Calculations on Ta₆GeSi [Pm3̄, no. 200] (+1% equibiaxial strain in (110)) with SevenNet-0 (machine-learned potential) yield an energy relative to the unstrained structure of 2.657 meV per atom and a mean in-plane stress σ∥ (positive = tensile) of 2.509 GPa. With r²SCAN, we obtain for Pb6S5Se [C2/m] (at 4 GPa) a distance from lead to the furthest atom in its first coordination sphere of 2.992 angstrom and a change in cell volume of -6.000 %. Calculations on monoclinic Nb6C5 [C2/m] (-1.2% uniaxial strain along [100]) with GGA-PBE yield a distance from carbon to the furthest atom in its first coordination sphere of 2.276 angstrom and a mean transverse normal strain of 0.295 %. Calculations on NbVO₄ [I4̄m2, no. 119] (-0.5% equibiaxial strain in (001)) with GGA-PBEsol yield a strain along the (001) plane normal of 0.938 %. Calculations on SrSc2TiO6 [R3] with GGA-PBE (remark: doubtful) yield a directional harmonic mean hole mass ⟨1/mh*⟩⁻¹ of 2.344 m0. Calculations on CdZnSSe [P3m1] (-1.5% biaxial strain in the (11-20) plane) with GGA-PBE yield a directional harmonic mean hole mass ⟨1/mh*⟩⁻¹ of 0.311 m0, an energy relative to the unstrained structure of 3.049 meV per atom and a mean in-plane stress σ∥ (positive = tensile) of -1.349 GPa. Calculations on lead nickel tungstate [I4/m, no. 87] with GGA-PBE yield a net magnetic moment μ of 0.20 μ_B/atom. Calculations on silver diphosphide [P2₁/c, no. 14] (+1% equibiaxial strain in (001)) with HSE06@PBE yield a calculated bandgap of 1.13 eV. With WC, we obtain for zinc-blende boron arsenide a conduction-band effective mass of 0.29 m0. With HSE06@PBE, we obtain for Al₂LuYO₆ [P3̄m1, no. 164] (-2.4% equibiaxial strain in (0001)) a calculated bandgap of 5.80 eV. Calculations on L10 PdZn [P4/mmm] (+1.6% uniaxial strain along [001]) with GGA-PBE (remark: without LO-TO splitting) yield a highest Γ-point phonon frequency of 180 cm^-1. With r2SCAN+rVV10, we obtain for L12 Pt₃Mn [Pm3̄m, no. 221] a bulk modulus B0 of 239 GPa. With PET-OMat-S (machine-learned potential), we obtain for MnNbB [Fmmm, no. 69] a formation energy of -0.18 eV/atom. Calculations on Al₂YLaO₆ [R32, no. 155] with r²SCAN yield a formation energy of -3.60 eV/atom. Calculations on a sheet of CrPSe4 (+6% biaxial strain in its plane) with DFT-LDA yield a valence band maximum below the vacuum level of 5.54 eV. With PBE+D3(BJ), we obtain for NbTa₃S₇Se [P3m1, no. 156] (+1.5% equibiaxial strain in (0001)) a strain along the (0001) plane normal of -0.780 %. With GGA-PBEsol, we obtain for Pd₂LaP₂ [I4/mmm, no. 139] (+2.4% equibiaxial strain in (001)) a mean atomic volume of 17.5 Å3/atom. With GW (G0W0 from PBE), we obtain for NaLiNb2O6 [R3] (+3.6% biaxial strain in the (0001) plane) a calculated smallest direct gap of 4.457 eV. Calculations on chromium trioxide [Ama2, no. 40] (+1.5% axial strain in the [001] direction) with PBE+D3(BJ) yield a unit-cell parameter a of 5.747 angstrom, a cell length b of 8.412 angstrom, a cell parameter along the c axis of 4.854 angstrom, a mass density of 2.830 g/cm^3, an average nearest-neighbor distance of 1.626 angstrom and a shortest O nearest-neighbour distance of 1.581 angstrom. Experiment gives CrO3 (Ama2) a = 5.743, b = 8.557, c = 4.789 Å (diffraction, on the paper's own axes). Experiment gives unstrained CrO3 (Ama2) a density of 2.8 g/cm³. With revPBE, we obtain for Hf₂LaKO₆ [P4/mmm, no. 123] a formation energy of -3.06 eV/atom. With GGA-PBEsol, we obtain for Ti₂CaBaO₆ [Pm, no. 6] a formation energy of -3.20 eV/atom. With HSE06@PBE, we obtain for Hf₅S₂Se₈ [P3̄m1, no. 164] a calculated bandgap of 1.03 eV. Experiment gives HfS0.4Se1.6 (alloy, CdI2-type layered hexagonal, P-3m1) a band gap of 1.35 eV (300 K, optical absorption). With WC, we obtain for LiInHf2O6 [R3] (+2% uniaxial strain along [0001]) a mean atomic volume of 12.3 Å3/atom. Calculations on In5P4As [I-4] with GGA-PBE yield a frequency of the lowest Γ-point optical mode (negative values denote imaginary frequencies) of 67.05 cm^-1.